| formula | space group | system | method | volume [A^3/atom] | experimental value |
|---|---|---|---|---|---|
| NiRh2Zn3 | P4/mmm | - | WC | 12.6 | - |
| Si7C | Amm2 | - | HSE06 | 17.4 | - |
| BSi2Sb | I-42d | - | r2SCAN | 18.5 | - |
| Pd5Zn | Cmmm | - | r2SCAN | 14.6 | - |
| K2Sn2Se5S | P1 | - | LDA | 28.8 | - |
| infinite-layer SrCuO2 | P4/mmm | +2.25% uniaxial strain along [100] | r2SCAN | 13.3 | - |
| CsCl-type RhIn | Pm-3m | - | optB88-vdW | 17.2 | volume 16.32 Å³/atom (diffraction) |
| Rb2PdOSe | Imm2 | - | HSE06 | 24.2 | - |
| HfTaTi2N4 | Cmmm | - | PBEsol | 10.2 | - |
| La-Ir-Rh compound LaIrRh | Imma | - | PBEsol | 18.4 | - |
| NiAl7 | C2/m | - | r2SCAN | 14.9 | - |
| potassium gallium scandium oxide K2GaScO4 | P2/m | - | r2SCAN | 12.9 | - |